Compound, Space group, Case, Theory, Calculated band gap [eV], expt.
2H-WS2, P63/mmc, "sheet, 2 layers", DFT-LDA, 1.3, "WS2 (monolayer, P63/mmc): optical gap 2.01 eV (monolayer, 295 K, photoluminescence)"